SrPbBr₄ in C2/m / r2SCAN+rVV10+SOC / calculated band gap: 2.9 eV
ordered Mg₀.₂₅Zn₀.₇₅O in P4̄m2 / GW (G0W0 from HSE06) / calculated band gap: 3.7 eV; vs expt.: Mg0.25Zn0.75O (alloy, P63mc): band gap 3.83 eV (film, optical absorption)
K₂Li₂ThS₄ in C2/m / r2SCAN+D4+SOC / calculated band gap: 3.0 eV
wurtzite boron phosphide, uniaxial strain ε = +0.8% along [112̄0] / CAM-B3LYP / calculated band gap: 4.8 eV; vs expt.: unstrained BP (adamantine, F-43m): band gap 2.0 eV (300 K)
ordered Mg₀.₂₅Cd₀.₇₅S₀.₅Se₀.₅ in R3m, under an applied pressure of 1.5 GPa / HISS / calculated band gap: 2.3 eV
CaLiP in P6₃/mmc / evGW@r2SCAN / calculated band gap: 3.0 eV
SnGe2SiO8 in C2/m / LAK / calculated band gap: 3.0 eV
YAl3O6 in R3, +0.75% uniaxial strain along [0001] / DFT-HSE06 / calculated band gap: 7.0 eV
AgNi2In in P63/mmc / DFT-HSE06 / calculated band gap: 0.0 eV
MgIr₂Sn₂ in P3̄m1, biaxially strained by -0.75% in the (112̄0) plane / r2SCAN+rVV10 / calculated band gap: 0.0 eV
Ge₃C in R3̄m, +2.4% (0001) biaxial strain, out-of-plane dimension fixed / HISS / calculated band gap: 0.0 eV
Ca₂SnSe₃ in P3̄m1 / M11 / calculated band gap: 5.9 eV
ordered Sc₀.₂₅Ga₀.₅Al₀.₂₅N in Cmmm, biaxially strained by +2% in the (010) plane / GW (G0W0 from r2SCAN) / calculated band gap: 1.4 eV
ordered Sr₀.₅Ca₀.₅ZrN₂ in P4mm, cell parameters taken from SrCaTi₂N₄ / DFT-HSE06 / calculated band gap: 2.2 eV
silicon phosphide in P3̄m1, biaxially strained by +1% in the (0001) plane / revM06 / calculated band gap: 2.1 eV; vs expt.: unstrained SiP (Cmc21): band gap 1.71 eV
Sr₂ScNbO₆ in Fm3̄m / DFT-r2SCAN / calculated band gap: 3.3 eV
AsTe₂ in C2/m / HSE06+D3(BJ) / calculated band gap: 0.0 eV
magnesium metastannate in Pnma / r2SCAN+D3(BJ)-ATM / calculated band gap: 3.1 eV; vs expt.: MgSnO3 (phase not stated): optical gap 3.38 eV (film, direct allowed, spray-deposited from 1:1 Mg:Sn solution, annealed at 500 C, Tauc plot)
CsRbNa₂TiTe₄ in P2 / DFT-HSE06 / calculated band gap: 2.2 eV
MnFeSe₂ in P4̄m2, cell parameters taken from MnFeS₂ / DFT-HSE06 / calculated band gap: 0.0 eV
SrLaCu₂As₂ in P3̄m1, cell parameters taken from SrLaPt₂As₂ / SCAN / calculated band gap: 0.0 eV
3R-molybdenum diselenide, uniaxial strain ε = +1% along [11̄00] / HSE06+D3 / calculated band gap: 1.4 eV; vs expt.: MoSe2 (R3m): optical gap 1.54 eV (nanostructure, 1 layer, photoluminescence)
MgCuZn₂ in I4/mmm / HSE12 / calculated band gap: 0.0 eV
CuNi₄Al₅ in P4/mmm / OFR2 / calculated band gap: 0.0 eV
Cr₃N in P6₃22, biaxially strained by -1.5% in the (0001) plane / HSE12s / calculated band gap: 0.0 eV
CaAg₂Ge₂ in I4/mmm, uniaxial strain ε = +2% along [110] / revTPSS / calculated band gap: 0.0 eV
MgCdTe2 in P-4m2, +1.5% biaxial strain in the (001) plane / PBEsol0 / calculated band gap: 2.7 eV
kesterite silver zinc tin sulfide / DFT (LDA) / calculated band gap: 0.3 eV
KNa₂LaI₆ in R3 / DFT-HSE06 / calculated band gap: 4.6 eV
IBr in Cmcm / PBEsol+D3 (remark: doubtful: it relaxed to a cell whose proportions differ from the given one's by over 8%) / calculated band gap: 0.7 eV
silver arsenate in P4̄3n, biaxially strained by +1% in the (001) plane / M06-SX / calculated band gap: 1.5 eV; vs expt.: unstrained Ag3AsO4 (P-43n): band gap 1.6 eV (powder)
ordered In₀.₈Ga₀.₂As₀.₈Sb₀.₂ in I4̄m2, biaxially strained by +0.75% in the (001) plane / DFT-PBEsol / calculated band gap: 0.0 eV